In the lab, TiPt3 (Pm-3m) at ambient pressure shows a volume of 14.80 Å³/atom (diffraction). At the MS-PBEl level, L12 TiPt3 (Pm-3m) (at 8 GPa) shows a volume of 14.4 Å³ per atom.

At the optB88-vdW level, BiSb3P4S4 (P1) shows a volume of 27.9 Å³ per atom.